Simulation summary

2H-GaP by HSE06@PBE -> calculated bandgap 2.03 eV; vs measured: GaP (wurtzite, P63mc): band gap = 2.13 eV (nanostructure, 4 K)
Al₄Se₃S in P3m1, #156, lattice parameters set to Ga₄Se₃S values by HSE06@PBE -> calculated bandgap 1.73 eV
Pt₃Cd₇ in Im3̄m, #229, lattice parameters set to Pt₃In₇ values by PW91 -> calculated bandgap 0.00 eV
CsGeI₃ in R3m, #160, ε_biax = +1% in the (112̄0) plane by HSE06@PBE -> calculated bandgap 1.12 eV; vs measured: unstrained CsGeI3 (R3m): band gap = 1.51 eV (20 K, band-edge photoluminescence peak)
Hf₂TiS₆ in C2/m, #12, ε_biax = +1% in the (001) plane by DFT-LDA (remark: doubtful: the gap is so narrow that the bands may be crossed or inverted) -> calculated bandgap 0.08 eV
NbSe₂, 2D form by WC -> calculated bandgap 0.00 eV
Sc₂In₃B₃N₈ in Pm, #6 by GGA-PBEsol -> calculated bandgap 0.91 eV
Mo2SSe2Te in P3m1 by r2SCAN meta-GGA -> calculated bandgap 0.45 eV
Zr2CSi in Pmmn, at 1.5 GPa by DFT-LDA -> calculated bandgap 0.00 eV
monoclinic CaC₂-III by HSE06@PBE -> calculated bandgap 3.50 eV
Sc₂InAlO₆ in R3, #146 by LAK -> calculated bandgap 4.69 eV
monoclinic AlNbO4 in C2/m, +0.5% uniaxial strain along [100] by GGA-PBE -> calculated bandgap 3.66 eV
Hg₃GaN in Pm3̄m, #221 by GGA-PBEsol -> calculated bandgap 0.00 eV
thortveitite-type Mg2As2O7 in C2/m, -2% biaxial strain in the (001) plane by PBE0@PBE -> calculated bandgap 5.78 eV
BaSrHf₂O₆ in Imm2, #44 by GGA-PBEsol -> calculated bandgap 3.88 eV
Si3Ge3N8 in Cc, +5.4% shear strain between [001] and [010] by HSE06+D3(BJ) -> calculated bandgap 5.01 eV
SnO₂ in P3₂21, #154 by r2SCAN meta-GGA -> calculated bandgap 2.31 eV; vs measured: SnO2 (P42/mnm): band gap = 3.6 eV (bulk)
B1 PbS by GW (G0W0@PBE) -> calculated bandgap 0.62 eV; vs measured: band gap = 0.41 eV (powder, diffuse reflectance)
LaRh3B in Pm-3m, +1.5% uniaxial strain along [001] by GGA-PBEsol -> calculated bandgap 0.00 eV; vs measured: unstrained LaRh3B (Pm-3m): band gap = 0 eV (a metal, no gap)
Ag₃CuNi₂Sn₂ in P4̄m2, #115, [100] axis strained by +1.6%, remaining dimensions unchanged by DFT-LDA -> calculated bandgap 0.00 eV
K₃S₂O in P3, #143, ε_biax = +1.6% in the (0001) plane by PBE0@PBE -> calculated bandgap 3.46 eV
La4PdCoO8 in C2/m by GGA-PBE -> calculated bandgap 0.00 eV
HfTaV₂Si₄ in Pmmm, #47, lattice parameters set to HfTaTi₂Si₄ values by GGA-PBE -> calculated bandgap 0.00 eV
Ta₂WCo₉ in R3m, #160, uniaxial strain ∥ [112̄0]: +1.5% by GGA-PBEsol -> calculated bandgap 0.00 eV
Ta₃NbC₂N₂ in P3m1, #156, uniaxial strain ∥ [0001]: -1% by DFT-LDA -> calculated bandgap 0.00 eV
AlCl₃ in C2/m, #12, ε_biax = +2.4% in the (001) plane by PBE+D3(BJ) -> calculated bandgap 5.06 eV
Ga₂SeS in P6̄m2, #187 by HSE06@PBE -> calculated bandgap 1.88 eV
WMoS4 in P-6m2 by DFT-LDA -> calculated bandgap 0.76 eV; vs measured: WMoS4 (alloy, P63/mmc): band gap = 1.4 eV (photoluminescence at ambient conditions)
TaNbRu₂ in P4mm, #99, ε_biax = +3% in the (110) plane by r2SCAN meta-GGA -> calculated bandgap 0.00 eV
CaZn₂ in Imma, #74, external pressure of 3 GPa by GGA-PBEsol -> calculated bandgap 0.00 eV
AlGa3O6 in R3 by HSE06@PBE -> calculated bandgap 4.71 eV; vs measured: Al0.5Ga1.5O3 (alloy, monoclinic beta, C2/m): band gap = 5.15 eV (film, XPS energy loss onset)
SnGeO₄ in Cmmm, #65, shear strain of +3.6% between the [001] and [010] directions by HSE06@PBE -> calculated bandgap 2.76 eV